compound, space group, case, functional, remark, result, experimental value
KCoF₄ (potassium cobalt fluoride), "Cmcm, No. 63", transition: Néel, "r²SCAN+U fit to orders, mean field", -, molecular-field Néel point (fit to ordered spin states) 483 K, -
Cs₂SeBr₆, "Fm-3m, No. 225", -, G0W0 with spin-orbit coupling, -, theoretical band gap 3.15 eV, -
Tl11InI8, P4, -, PBE, -, magnetic moment per atom 0.00 μB per atom, -
NiFeCrO₄ (nickel iron chromium oxide), "Imma, No. 74", -, r2SCAN, -, site magnetic moment (max.) 3.57 μB; saturation magnetisation μ_0M_s 0.00 T; energy change from FM to the most stable non-FM ordering -206 meV per magnetic atom, "NiFeCrO4 (spinel, Fd-3m): saturation moment per atom = 0.057 μB (4 K)"
V₂Ni₃Sb₃ (vanadium nickel antimonide), "Imm2, No. 44", "double counting: fixed, kelvin: 600", "PBEsol+DMFT at 600 K with a fixed double counting, paramagnetic", -, "PM-state E_gap (DMFT) 0.0 eV; correlation-induced mass enhancement calculated with DMFT 1.6; γ per formula unit (DMFT) 39.7 mJ/(mol K²); max. long-lived local moment mz (DMFT, PM phase) 0.7 μB; largest instantaneous local magnetic moment along one axis from DMFT 2.07 μB", -
Pb2Fe5O10, C2/m, -, r2SCAN, the magnetic order is undecided, site magnetic moment (max.) 3.82 μB; saturation magnetisation μ_0M_s 0.27 T; magnitude of the spin polarisation of the Fermi-level density of states 0.0 %; energy change from FM to the most stable non-FM ordering -213 meV per magnetic atom, -
NpRh₂Ge₂ (neptunium rhodium germanide), "I4/mmm, No. 139", -, r2SCAN, -, density 10.91 g/cc; energy relative to the most stable decomposition products -68 meV atom⁻¹; atomization energy per atom 5.43 eV atom⁻¹; density of states at the Fermi level 0.45 per eV per atom, -
CaFe₂O₄ (calcium iron oxide), "I4₁/amd, No. 141", -, PBE, -, site magnetic moment (max.) 3.62 μB; saturation magnetisation μ_0M_s 0.00 T; energy change from FM to the most stable non-FM ordering -161 meV per magnetic atom, "CaFe2O4 (Pnma): ordered moment = 4 μB (for Fe, 4.2 K)"
VFe5AlSi, P4/nmm, -, PBE, -, average volume per atom 11.2 Å^3/atom, -
Ce₂Ni₂Zn intermetallic, "Immm, No. 71", -, r2SCAN, -, density 8.24 g/cc; energy relative to the most stable decomposition products 71 meV atom⁻¹; atomization energy per atom 4.06 eV atom⁻¹; density of states at the Fermi level 1.27 per eV per atom, -
CaRh₂In intermetallic, "Fm-3m, No. 225", -, r2SCAN, -, density 8.49 g/cc; energy relative to the most stable decomposition products 47 meV atom⁻¹; atomization energy per atom 4.32 eV atom⁻¹; density of states at the Fermi level 0.47 per eV per atom, -
Cs₂SrCaBi₂ intermetallic, "P-4m2, No. 115", -, HSE06, -, theoretical band gap 1.56 eV, -
BaB₅C, "P4mm, No. 99", -, PBE, -, shear modulus of elasticity 154 GPa; elastic modulus (E) 353 GPa, -
K₂Zr(PO₄)₂, "P-3, No. 147", -, r²SCAN+rVV10, -, average volume per atom 15.8 Å^3/atom, -
K2AgNbS4, I-4, -, r²SCAN+rVV10, -, average volume per atom 27.2 Å^3/atom, K2AgNbS4 (Fddd): volume = 27.62 Å³/atom (diffraction)
La₃Al intermetallic, "R-3m, No. 166", -, r2SCAN, -, density 5.93 g/cc; atomization energy per atom 4.08 eV atom⁻¹; density of states at the Fermi level 1.144 per eV per atom, "La3Al (hexagonal, P63/mmc): density = 5.971 g/cm³ (X-ray density)"
PtAuAl3, P3m1, -, r²SCAN+rVV10, -, density 9.50 g/cc; energy relative to the most stable decomposition products 33 meV atom⁻¹; atomization energy per atom 4.94 eV atom⁻¹; density of states at the Fermi level 0.18 per eV per atom, -
RbMnCrF₆ (rubidium manganese chromium fluoride), "F-43m, No. 216", -, r²SCAN+U, -, formation energy from the elements -3.05 eV atom⁻¹, -
2H ε-GaSe, -, -, HSE06, -, theoretical band gap 1.85 eV, band gap = 1.99 eV (micro-photoluminescence peak at room temperature)
SrBe₂P₂ (strontium beryllium phosphide), "I4/mmm, No. 139", -, LAK, -, magnetic moment per atom 0.00 μB per atom, -
SrZnBi₂ intermetallic, "I4/mmm, No. 139", -, r²SCAN+rVV10, -, bulk modulus K 40 GPa, -
ScCoBe intermetallic, "Cmcm, No. 63", -, r2SCAN, -, magnetic moment per atom 0.33 μB per atom, -
Sr₂InSbO₆, "P2₁/c, No. 14", -, HSE06, -, average volume per atom 13.3 Å^3/atom, -
NaBa2O, Cmme, -, PBE, -, density 2.92 g/cc; atomization energy per atom 3.32 eV atom⁻¹; density of states at the Fermi level 0.52 per eV per atom, -
Cs₄NaGdTe₄ (cesium sodium gadolinium telluride), "I-4, No. 82", -, PBE, -, density 3.66 g/cc; energy relative to the most stable decomposition products 69 meV atom⁻¹; atomization energy per atom 2.85 eV atom⁻¹, -
TlYP2Se6, P21, -, HSEsol, -, magnetic moment per atom 0.00 μB per atom, -
LiNi₂O₄ (lithium nickel oxide), "Imma, No. 74", -, r2SCAN, -, theoretical minimum direct band gap 0.67 eV, -
Pb₂TiReO₆ (lead titanium rhenium oxide), "Pmm2, No. 25", -, r²SCAN+U, -, site magnetic moment (max.) 1.13 μB; saturation magnetisation μ_0M_s 0.00 T; energy change from FM to the most stable non-FM ordering -318 meV per magnetic atom, -
CsMnCrF₆ (cesium manganese chromium fluoride), "F-43m, No. 216", -, PBE, -, density 4.12 g/cc; energy relative to the most stable decomposition products 103 meV atom⁻¹; atomization energy per atom 4.30 eV atom⁻¹, "CsMnCrF6 (cubic, Fd-3m): density = 4.086 g/cm³ (X-ray density)"
NiTcO3, R3c, -, HSE06, -, theoretical minimum direct band gap 2.87 eV; density 6.56 g/cc, -
Fe2Si3, P-4c2, -, r2SCAN, -, site magnetic moment (max.) 0.56 μB; saturation magnetisation μ_0M_s 0.00 T, -
KSbB₂O₆, "Cc, No. 9", -, r2SCAN, -, optical dielectric constant calculated with r2SCAN 2.81, -